* Hf<sub>2</sub>GeO<sub>6</sub> [C2/c]: HSE06 theoretical smallest direct gap 5.70 eV, theoretical band gap including spin-orbit coupling 5.58 eV
* Ni6RuAl5Si3 [R3m]: r2SCAN density 6.11 g/cm³, energy relative to competing phases 69 meV atom⁻¹, energy of cohesion 4.97 eV per atom, DOS at the Fermi level 0.46 per eV per atom
* vulcanite (CuTe): vdW-DF-cx E<sub>form</sub> -0.04 eV per atom; vs lab value: formation enthalpy -23.19 kJ/mol (powder, 298 K, high-speed emf)
* AgTa3V2O13 [R-3c]: PBEsol average volume per atom 12.2 Å3/atom